Q: What does DFT (LDA) give for GaScO₃ in C2/m ([001]–[010] shear strain: +3.38%)?
A: The conduction-band effective mass is 0.44 mₑ.

Task: estimate the DFT (PBEsol) result for a sheet of Pt₂STe (-0.5% uniaxial strain along the shortest lattice vector).
Answer: electronic density of states near the Fermi level (within about 0.2 eV) 0.555 states/eV per atom, total energy per atom referenced to zero strain 0.118 meV atom⁻¹ and uniaxial stress (tension positive) -0.221 N/m

Task: estimate the SevenNet-l3i5+D3(BJ) (machine-learned potential) result for SbGa₃O₆ in R3.
Answer: C44 55.59 GPa, ν_H 0.327, aggregate compressional wave velocity V_P 6.061 km/s, isotropic aggregate V_S 3.071 km/s and Debye temperature (elastic) 460.4 K

Task: estimate the DFT (PBEsol) result for La2Zr2O7 in Fd-3m (-1% uniaxial strain along [110]).
Answer: calculated bandgap energy 3.8 eV

Task: estimate the WC result for Cu₃PS₄ in Pm (remark: doubtful: it includes the strain energy of another functional's geometry).
Answer: energy per atom referenced to the Pmn21 atomic arrangement 108.5 meV atom⁻¹

Task: estimate the rev-vdW-DF2 result for Mo₃WS₈ in P6̄m2.
Answer: hole effective mass (harmonic mean over directions) 0.786 mₑ

Task: estimate the PET-OMat-S (machine-learned potential) result for ScAgSSe in Cc.
Answer: Voigt–Reuss–Hill shear modulus 8.54 GPa, polycrystalline Young's modulus (Hill) 24.25 GPa, ν_H 0.420, aggregate compressional wave velocity V_P 3.858 km/s, isotropic aggregate V_S 1.431 km/s and Debye temperature (elastic) 162.7 K

Q: What does PBEsol+U give for Ti₂LaKO₆ in Amm2?
A: The volume is 12 Å³/atom.

Task: estimate the PET-OMAD-S (machine-learned potential) result for YNbO4 in P21/c (+2.4% uniaxial strain along [001]).
Answer: total energy per atom referenced to zero strain 3.099 meV atom⁻¹ and tension-positive uniaxial stress 3.253 GPa

Q: What does optB86b-vdW give for a sheet of GaInS₂ (-0.5% equibiaxial in-plane strain)?
A: The total energy per atom referenced to zero strain is 0.558 meV atom⁻¹ and the avg. in-plane σ_2D (tension > 0) is -0.461 N/m.

Task: estimate the DFT (PBE) result for W4SSe7 in P3m1 (+1.2% biaxial strain in the (0001) plane).
Answer: hole effective mass (harmonic mean over directions) 0.855 mₑ

Q: What does DFT (PBEsol) give for HgPbTe₂ in P4/mmm (remark: doubtful)?
A: The electronic density of states near the Fermi level (within about 0.2 eV) is 0.504 states/eV per atom and the avg. Fermi velocity v_F is 5.002 10⁵ m/s.

Q: What does DFT (PBEsol) give for In2AuSb3 in Cm (P1 order)?
A: The calculated bandgap energy is 0.0 eV.

Task: estimate the DFT (LDA) result for Sn₉Si₇ in Cm (+3.6% (001) biaxial strain, out-of-plane dimension fixed).
Answer: total energy per atom referenced to zero strain 28.08 meV atom⁻¹ and average in-plane normal stress (+ tensile, − compressive) 4.324 GPa

Task: estimate the DFT (PBE) result for TiO2(B) in C2/m (+2.4% uniaxial strain along [010]).
Answer: longest O–neighbour distance in the first coordination sphere 2.144 angstrom and strain averaged over the two transverse directions -0.706 %

Task: estimate the DFT (PBE) result for AlBiO₃ in R3m (+0.75% strain applied along the [112̄0] axis).
Answer: hole effective mass (harmonic mean over directions) 1.413 mₑ, total energy per atom referenced to zero strain 0.305 meV atom⁻¹ and tension-positive uniaxial stress 1.310 GPa

Task: estimate the DFT (LDA) result for ZnCl2 in Ibam (remark: doubtful).
Answer: hole effective mass (harmonic mean over directions) 1.141 mₑ

Q: What does DFT (PBE) give for a sheet of ScSbSe₃ (remark: doubtful)?
A: The electron affinity χ is 3.5 eV.

Task: estimate the DFT (r2SCAN) result for ZnCuAs in F4̄3m.
Answer: electronic density of states near the Fermi level (within about 0.2 eV) 0.059 states/eV per atom

Task: estimate the DFT (PBEsol) result for SiGe in Pmma (under uniaxial strain of -2.4% in the [001] direction, other dimensions fixed) (remark: without LO-TO splitting).
Answer: highest phonon wavenumber at q = 0 (without LO–TO splitting) 495 cm⁻¹
In the lab, Si0.5Ge0.5 (diamond-type random alloy, Fd-3m) shows a highest zone-centre phonon of 490 cm⁻¹ (film, 300 K, Raman scattering).

Task: estimate the MACE-MPA-0 (machine-learned potential) result for Ti2CoCu in P4/mmm (remark: without LO-TO splitting).
Answer: highest phonon wavenumber at q = 0 (without LO–TO splitting) 254 cm⁻¹

Q: What does PET-OMAD-S (machine-learned potential) give for IrO₂ in P4₂/mnm (-1% strain applied along the [001] axis) (remark: without LO-TO splitting)?
A: The highest phonon wavenumber at q = 0 (without LO–TO splitting) is 774 cm⁻¹.
In experiments on unstrained IrO2 (rutile, P42/mnm), the highest zone-centre phonon is 752 cm⁻¹ (Raman scattering).

Task: estimate the vdW-DF-cx result for Zr₃HfN₄ in C2/m (-1.2% strain applied along the [100] axis).
Answer: calculated bandgap energy 0.0 eV

Q: What does hybrid DFT (HSE06) give for a sheet of PtS2 (+4% biaxial strain in its plane)?
A: The calculated bandgap energy is 2.3 eV.

Q: What does DFT (r2SCAN) give for a sheet of WSSe (-0.8% biaxial strain in its plane) (remark: without LO-TO splitting)?
A: The highest phonon wavenumber at q = 0 (without LO–TO splitting) is 422 cm⁻¹.

Task: estimate the PET-OMat-S (machine-learned potential) result for WNbSi in P6̄2m.
Answer: volume 16 Å³/atom

Task: estimate the WC result for Ti₄ScHf₃Si₈ in Pm (remark: doubtful: it includes the strain energy of another functional's geometry).
Answer: ΔH_f -0.8 eV atom⁻¹

Q: What does DFT (PBE) give for rock-salt CdO?
A: The mass per unit volume is 7.797 g/cm³, the avg. NN distance r_NN is 2.391 angstrom, the lattice parameter a is 4.783 angstrom and the mean Cd-site bond distance (CN = 6) is 2.391 angstrom.
In the lab, it shows a density of 8.238 g/cm³ (cubic, 300 K, X-ray cell volume) and a = 4.7 Å.

Task: estimate the DFT (r2SCAN) result for Sn₃Co₃Si in Cm (-1% biaxial strain parallel to (001)).
Answer: volume 17 Å³/atom

Q: What does DFT (r2SCAN) give for PbGeP₂ in P3m1 (remark: doubtful: it includes the strain energy of another functional's geometry)?
A: The ΔH_f is 0.0 eV atom⁻¹.

Q: What does DFT (r2SCAN) give for cubic CrN (remark: not the ground state)?
A: The calculated bandgap energy is 0.0 eV.

Q: What does SCAN give for CsGeI₂Br in Pmm2 (remark: doubtful: it includes the strain energy of another functional's geometry)?
A: The energy per atom referenced to the Pmmm atomic arrangement is 11.93 meV atom⁻¹.